[MS-B86bl] Ti13Ni2 (space group P-1, #2), Mo on the Ti site (next to 3 Ni and 11 Ti), Mo doping level: 7.69%: DOS within ~0.4 eV of EF = 1.203 states/eV per atom
[HSE06] ordered Mg0.5Cd0.5In2O4 (space group C2/m, #12), neutral O interstitial, vs. pure elements, 28 atoms/cell (remark: doubtful: it includes the strain energy of another functional's geometry): formation enthalpy = 1.6 eV
[BEEF-vdW] La2PdAu3Ge4 (space group P4mm, #99), Pt on the Au site (5-fold site), 1 of 12 replaced (remark: doubtful: it includes the strain energy of another functional's geometry): substitution energy E_sub = -1.1 eV
[PBEsol] Fe2Co2Ge, (0001)-oriented slab, thickness t ≈ 12 Å (ordered-cell indices): unit cell dimension a = 3.953 Å, average nearest-neighbour interatomic distance = 2.368 Å, vertical height h between the lowest and highest atoms = 11.18 Å
[PET-OMat-S (machine-learned potential)] Sr2Cu2BiSb (space group C2/m): E_f = -0.6 eV/atom
[LDA] antiperovskite Co4N: DOS within ~0.4 eV of EF = 1.278 states/eV per atom, spin polarisation near the Fermi level = -63.86 %, largest local magnetic moment (spin contribution) = 1.846 Bohr magnetons [measured: Co4N (Pm-3m): ordered moment = 1.48 μB (film, for Co, 300 K, XMCD)]
[r2SCAN+D4+SOC] H2HgNCl (space group Pmma, #51): average volume per atom = 15 A^3/atom
[HSE06] Ta2MoPt (space group P4/mmm): average volume per atom = 17 A^3/atom